First-principles data

## YAgS₂ in C2/m, (001)-oriented surface, 12.2 Å thick layer
HISS+SOC results
calculated band gap: 2.1 eV

## NbCrSi in P-62m, (10-10)-oriented surface, 5.7 Å thick layer
HSEsol results
remark: doubtful: it includes the strain energy of another functional's geometry
surface energy: 2.5 J/m²

## IrNi3B2 in C2/m, (100) surface, 11.3 Å film
r2SCAN+rVV10 results
surface energy: 2.4 J/m²

## HfSTe in P21/m, N substituting for S, 1 in 8
rVV10 results
substitution energy: 0.6 eV

## ZrTiN in Pmn21, O substituting for N, 1 in 8
DFT-r2SCAN results
lattice constant a: 3.165 Å
lattice constant b: 5.249 Å
lattice constant c: 5.132 Å
mean distance from the doped site to its 6 nearest neighbours: 2.198 Å
change in volume per atom: -0.249 %

## Sn₅O₆ in P2₁/c, Tl_Sn center (site 1 of 3), Tl doping level: 10%
DFT-HSE06 results
calculated widest gap near the Fermi level: 1.216 eV
calculated gap between filled and empty levels: 0.000 eV

## AgSn₂InTe₄ in P2/m, V_Ag⁰ center, 32 atoms/cell
DFT-HSE06 results
density of states within about 0.4 eV of the Fermi level: 0.328 states/eV per atom

## Ag2B2SSe3 in C2, (100) surface, 4.5 Å film
vdW-DF-cx results
remark: doubtful: it includes the strain energy of another functional's geometry
surface energy: 0.9 J/m²

## ZrS₂ in Fd-3m, (001)-oriented surface, 5.1 Å thick layer
DFT-r2SCAN results
surface energy: 0.5 J/m²

## Mg2ZnSi in Amm2, (010) surface, 9.7 Å film
HISS results
remark: doubtful: it includes the strain energy of another functional's geometry
surface energy: 0.9 J/m²

## Na₅RuO₄ in C2/m
SevenNet-0 (machine-learned potential) results
shear modulus (Hill average): 18.66 GPa
Young's modulus (Hill average): 49.76 GPa
highest zone-centre vibration of the computed cell: 521.3 cm⁻¹
Poisson's ratio (Hill average): 0.333
longitudinal speed of sound in a polycrystal: 4.891 km/s
transverse speed of sound in a polycrystal: 2.447 km/s

## AgInTe2 in I-42d, Lu substituting for Ag, 1 in 8
DFT-PBEsol results
substitution energy: -0.3 eV

## CuSnBiTe3 in P21/m, (010) surface, 8.5 Å film
DFT-PBEsol results
electron affinity: 4.0 eV

## Nb2Pd4TlGa in Pmmm
optB88-vdW results
density of states within about 0.4 eV of the Fermi level: 0.676 states/eV per atom

## Sr₂CuWO₆ in I4/m, (100)-oriented surface, 10.7 Å thick layer
DFT-r2SCAN results
largest spin moment on one atom: 0.637 μB

## Mg₃RhPt₂In₃ in P31m, Pt_Rh⁰ center, 54 atoms/cell
DFT-PBEsol results
mean outward shift of the defect site's first shell of neighbours: 0.021 Å
largest shift of a host atom: 0.036 Å

## Ba₃Cu₆SiGe₂ in C2/m
SevenNet-l3i5 (machine-learned potential) results
transverse speed of sound in a polycrystal: 1.859 km/s
elastic Debye temperature: 220.9 K

## ordered In₀.₅Ga₀.₅S₀.₅Se₀.₅, nanosheet
HSE03 results
remark: doubtful
electron affinity: 4.4 eV

## Ti2CuAl3 in P63/mmc, (10-10) surface, 4.4 Å film
DFT-HSE06 results
calculated band gap: 0.0 eV

## CeCuAl in P-62m
PBEsol+SOC results
calculated band gap: 0.0 eV

## Ga₂Te₅ in Cmc2₁, nanosheet, 1L
r2SCAN+D3(BJ) results
cleavage energy: 0.3 J/m²

## TiCo6Sn6 in P6/mmm, (10-11) surface, 4.0 Å film
DFT-PBEsol results
net magnetic moment: 0.7 μB per atom

## cubic BaSnO3 in Pm-3m, neutral Ba interstitial, 40-atom cell, from the pure elements
PET-MAD-S 1.6 (machine-learned potential) results
formation energy: 8.1 eV

## ZrTaIr2 in P4/mmm, Ru substituting for Ir, 1 in 16
DFT-PBEsol results
substitution energy: 0.6 eV

## Ni3Sn in P63/mmc, Sb substituting for Sn, 1 in 6
r2SCAN+SOC results
remark: doubtful: it includes the strain energy of another functional's geometry
substitution energy: 0.1 eV

## ordered CdS₀.₅Se₀.₅ in I2₁2₁2₁, V_S⁰ center (site 1 of 2), 32-atom host supercell, chemical potentials taken from the elemental phases
DFT-r2SCAN results
formation energy: 3.1 eV

## Co₂NiCu₃Al₆ in Cm, Zn_Cu center (site 2 of 3), substituted fraction x = 1/9
DFT-PBEsol results
density of states within about 0.4 eV of the Fermi level: 0.358 states/eV per atom
spin polarisation near the Fermi level: -2.01 %
largest spin moment on one atom: 0.135 μB

## MgNi₃ in P6₃/mmc, (0001)-oriented surface, 8.2 Å thick layer
DFT (LDA) results
surface energy: 2.0 J/m²

## MoCo₂Ni in I-4m2
PET-OMat-S (machine-learned potential) results
remark: without LO-TO splitting
highest zone-center phonon frequency: 249 cm⁻¹

## ordered Cd₀.₅Zn₀.₅S₀.₅Se₀.₅ in P3m1, V_Se⁰ center (site 1 of 4), 48 atoms/cell
DFT-HSE06 results
calculated widest gap near the Fermi level: 1.715 eV
calculated gap between filled and empty levels: 1.715 eV
lab value: Cd0.5Zn0.5S0.5Se0.5 (wurtzite, P63mc): band gap 2.45 eV (film, 300 K, optical transmission)

## Sc₃SiN, (100)-oriented film, roughly 9 angstroms thick, using the ordered phase's crystallographic axes, outermost scandium atoms replaced by gallium
DFT-r2SCAN results
density of states within about 0.2 eV of the Fermi level: 0.502 states/eV per atom

## Na₅AgAs₂S₈ in Pm
DFT-HSE06 results
onset of strong absorption (10 per μm): 3.603 eV
reflectance at 589 nm: 12.61 %
refractive index at 589 nm: 2.101
refractive index at 193 nm: 2.088
extinction coefficient at 193 nm: 0.891